Computed values

crystal & space group & system & experiment & functional & remark & volume [Å³ per atom] \\
\hline
Zr2PtNiSi4 & Pm & +3% biaxial strain in the (100) plane & - & DFT-PBEsol & - & 16 \\
Nb5Al3C & P63/mcm & - & - & PET-OMAD-S (machine-learned potential) & - & 15 \\
A15 Mo3Pt & Pm-3n & +1% biaxial strain in the (001) plane & unstrained Mo3Pt (Pm-3n): volume = 15.50 Å³/atom (diffraction) & DFT-PBEsol & - & 15 \\
Mo2Ag3Co3 & Amm2 & - & - & DFT-PBEsol & - & 14 \\
Pb4Bi4Se5Te5 & Pm & - & - & r2SCAN+rVV10 & - & 32 \\
Na2HCl & P4/mmm & - & - & PET-MAD-S 1.6+D3(BJ) (machine-learned potential) & - & 19 \\
Sn2Te3 & R-3m & - & - & rev-vdW-DF2 & - & 32 \\
PbCd2SnS4 & Pmmm & - & - & mBEEF & - & 23 \\
Fe3GaN & Cmcm & +1% biaxial strain in the (001) plane & - & DFT-PBEsol & - & 10 \\
Mn3Sn & Pm-3m & - & Mn3Sn (P63/mmc): volume = 15.77 Å³/atom (diffraction) & PET-OMat-S (machine-learned potential) & not the ground state & 13 \\
Ca2Ag5Al2 & P4/mmm & - & - & DFT (r2SCAN) & - & 21 \\
Cd2PbS3 & P-3m1 & - & - & B3PW91 & - & 22 \\
Mo4CrSi3 & I4/mcm & - & - & DFT (r2SCAN) & - & 14 \\
Cs2H2SSe & P-1 & at 1.5 GPa & - & DFT-PBEsol & - & 25 \\
InB3N2As2 & Pmm2 & - & - & PET-MAD-S 1.6+D3(BJ) (machine-learned potential) & - & 15 \\
ordered PbSe0.5S1.5 & Pma2 & - & - & hybrid DFT (HSE06) & - & 25 \\
Ga4AlBAs6 & P3m1 & +2% biaxial strain in the (11-20) plane & - & DFT-PBEsol & - & 22 \\
Hf2Ga3 & Cmcm & - & Hf2Ga3 (Fdd2): volume = 17.53 Å³/atom (diffraction) & DFT-PBEsol & - & 17 \\
MnFeCoNi & I-4m2 & at 12 GPa & - & DFT (LDA) & doubtful & 10 \\
YSn2 & P6/mmm & - & - & DFT (r2SCAN) & - & 27 \\
Ti6CoBi & Pm-3 & at 6 GPa & - & DFT (r2SCAN) & - & 16 \\
LiBGeS4 & C2 & - & - & DFT-PBEsol & - & 20 \\
GaAl2Sb3 & P3m1 & P3m1 order with 17% unlike pairs & - & MS-B86bl & - & 30 \\
beta-Al2TiO5 & Cmcm & - & - & SCAN+rVV10 & - & 10 \\